Calculated properties

## Pd<sub>2</sub>GeSi (space group Pmn2<sub>1</sub>)
MS2 results
density of states within about 0.2 eV of the Fermi level: 0.279 states/eV per atom

## HfZrGe<sub>2</sub>S<sub>8</sub> (space group P422)
PBEsol results
energy of formation: -0.86 eV/atom

## BiS<sub>2</sub> (space group C2/m)
PBE+D3(BJ) results
lattice constant a: 15.80 Å
lattice constant b: 3.997 Å
lattice constant c: 11.20 Å
density: 6.513 g/cm³
mean distance to the nearest neighbour: 2.465 Å
β of the conventional cell: 128.0 °

## MgZnO<sub>2</sub> (space group P-4m2), +0.75% biaxial strain parallel to (001)
GW (G0W0@PBE) results
calculated smallest direct gap: 3.582 eV
measured: MgZnO2 (alloy, P63mc): band gap = 4.5 eV (film)

## EuAl<sub>2</sub>S<sub>4</sub> (space group Cccm)
PBE+U results
lattice constant a: 5.965 Å
lattice constant b: 10.55 Å
lattice constant c: 10.59 Å

## PbSrTi2O6 (space group P4mm), on the lattice of BaSrTi2O6
PBEsol results
remark: without LO-TO splitting
top optical phonon: 764 cm-1

## TaWSe<sub>4</sub>, two-dimensional (2D) nanosheet, same cell size and shape as TaWS<sub>4</sub>
RPBE results
density of states within about 0.2 eV of the Fermi level: 0.642 states/eV per atom

## WVC<sub>2</sub> (space group Pmm2)
vdW-DF-C09 results
remark: without LO-TO splitting
top optical phonon: 649 cm-1

## Mn<sub>3</sub>SnC (space group R-3m)
MACE-MPA-0 (machine-learned potential) results
remark: doubtful
shear modulus (Hill average): 64.44 GPa
Young's modulus (Hill average): 158.2 GPa
highest zone-centre vibration of the computed cell: 463.6 cm⁻¹
Poisson's ratio (Hill average): 0.228
longitudinal speed of sound in a polycrystal: 4.807 km/s
transverse speed of sound in a polycrystal: 2.855 km/s

## FePtNi<sub>6</sub> (space group Fm-3m), +2% (111) biaxial strain, out-of-plane dimension fixed
PBE results
net moment: 0.87 μB/atom

## CsCdClI2 (space group Pmmm), -1% biaxial strain in the (010) plane
PBE results
remark: doubtful
hole mass (harmonic mean over directions): 0.596 m_e

## Ca<sub>3</sub>P<sub>2</sub> (space group P-3m1)
LDA results
volume: 24.1 Å³/atom

## Cu<sub>7</sub>Zn (space group P2/m)
GFN1-xTB (tight binding) results
bulk modulus: 53 GPa

## VMoO<sub>5</sub>, two-dimensional (2D) nanosheet, uniaxial strain ε<sub>yy</sub> = -2%, y in-plane and ⊥ shortest lattice vector
HSE03 results
largest spin moment on one atom: 0.643 μB

## InGaAl2SbAs3 (space group Amm2, #38)
PBEsol results
calculated smallest direct gap: 0.438 eV

## α-W<sub>2</sub>C (space group P-3m1), -1.6% biaxial strain parallel to (0001)
r2SCAN results
volume: 12.3 Å³/atom

## SrZrFe4 (space group F-43m), at 8 GPa
PBE results
volume: 15.0 Å³/atom

## HfFe<sub>6</sub>Ge<sub>6</sub> (space group P6/mmm), ferromagnetic
PBEsol results
calculated band gap: 0.00 eV

## GeTiO<sub>4</sub> (space group F-43m), -3% biaxial strain parallel to (001)
r2SCAN results
volume: 22.6 Å³/atom

## simple cubic Sn
WC results
remark: doubtful
density of states within about 0.2 eV of the Fermi level: 0.574 states/eV per atom

## cubic BaZrO3 (space group Pm-3m), +2.4% uniaxial strain along [001]
MACE-MPA-0 (machine-learned potential) results
volume: 15.6 Å³/atom
measured: unstrained BaZrO3 (Pm-3m): volume = 14.73 Å³/atom (diffraction)

## Cd<sub>6</sub>S<sub>3</sub>Se<sub>2</sub>Te (space group P3m1), +0.75% biaxial strain parallel to (0001)
PBE results
calculated band gap: 0.00 eV

## TiMo2ReS8 (space group P3m1)
PBE+D3(BJ) results
remark: doubtful
density of states within about 0.4 eV of the Fermi level: 0.305 states/eV per atom
spin polarisation near the Fermi level: 11.27 %

## SrBaZr2O6 (space group P4/mmm), +1.5% uniaxial strain along [100]
PBE0@PBE results
calculated smallest direct gap: 6.083 eV

## KRuSn<sub>2</sub>O<sub>6</sub> (space group P4/mmm)
PBEsol results
energy of formation: -1.02 eV/atom

## Hf<sub>3</sub>GeO<sub>8</sub> (space group Cmmm)
PBEsol results
density: 9.961 g/cm³
mean distance to the nearest neighbour: 2.124 Å
lattice constant a: 7.061 Å
lattice constant b: 9.944 Å
lattice constant c: 3.495 Å
mean distance from the Ge site to its 8 nearest neighbours: 2.108 Å

## ZnHgSeTe (space group Pmm2)
SevenNet-0 (machine-learned potential) results
remark: without LO-TO splitting
top optical phonon: 157 cm-1

## GeSi<sub>7</sub>C<sub>8</sub> (space group P3m1), -0.75% [0001] uniaxial strain
r2SCAN results
mean electron mass: 0.34 m_e

## WMoIrO<sub>9</sub> (space group P4mm)
PBE results
remark: doubtful: it includes the strain energy of another functional's geometry
energy of formation: -1.51 eV/atom

## SnGe<sub>2</sub>Se<sub>2</sub>Te (space group P3m1), ε = +1.5% along [11-20], all other strain components zero
PBEsol results
calculated band gap: 0.37 eV

## CdS (space group P6<sub>3</sub>mc)
r2SCAN results
static permittivity: 9.0
measured: CdS (hexagonal, P63mc): static permittivity = 10 (at 1 MHz)

## HfTa<sub>3</sub>N<sub>4</sub> (space group P4/mmm), same cell size and shape as HfZr<sub>3</sub>N<sub>4</sub>
PBE results
mean distance to the nearest neighbour: 2.259 Å
mean distance from the Ta site to its 6 nearest neighbours: 2.290 Å